{"formula": "CuSrLiF₆", "sg": "P312, trigonal", "xc": "r²SCAN", "largest atomic spin magnetic moment [μ_B]": 1.238}
{"formula": "dicesium hexachloroplutonate", "sg": "P3̄m1, trigonal", "case": "(112̄0) biaxial strain, ε = +2.4%", "xc": "GGA-PBEsol", "largest atomic spin magnetic moment [μ_B]": 3.956, "elastic strain energy [meV/atom]": 2.550, "⟨σ_∥⟩ (tension positive) [GPa]": 0.507}
{"formula": "CuCrO2", "sg": "Cmcm", "xc": "SOGGA", "largest atomic spin magnetic moment [μ_B]": 2.643, "experimental value": "CuCrO2 (R-3m): ordered moment 2.8 μB (for Cr, give or take 0.2, the largest moment of an elliptical helix, at 5 K, by neutron diffraction, on a single crystal)"}
{"formula": "WMoSc₂Mg₂O₈", "sg": "C2/m, monoclinic", "xc": "r²SCAN", "remark": "not the ground state", "largest atomic spin magnetic moment [μ_B]": 1.584}
{"formula": "CoFI", "sg": "P2₁/m, monoclinic", "xc": "HISS", "largest atomic spin magnetic moment [μ_B]": 2.656}
{"formula": "α-chromia", "xc": "r²SCAN", "remark": "not the ground state", "largest atomic spin magnetic moment [μ_B]": 2.615, "experimental value": "ordered moment 2.76 μB (for Cr, extrapolated to 0 K)"}
{"formula": "CaVZnF6", "sg": "P312", "case": "+3.6% biaxial strain in the (0001) plane, other dimensions held", "xc": "CAM-B3LYP", "largest atomic spin magnetic moment [μ_B]": 2.483, "elastic strain energy [meV/atom]": 20.37, "⟨σ_∥⟩ (tension positive) [GPa]": 6.319}
{"formula": "Fe₂As₂O₇", "sg": "C2/m, monoclinic", "xc": "HSEsol", "largest atomic spin magnetic moment [μ_B]": 3.678}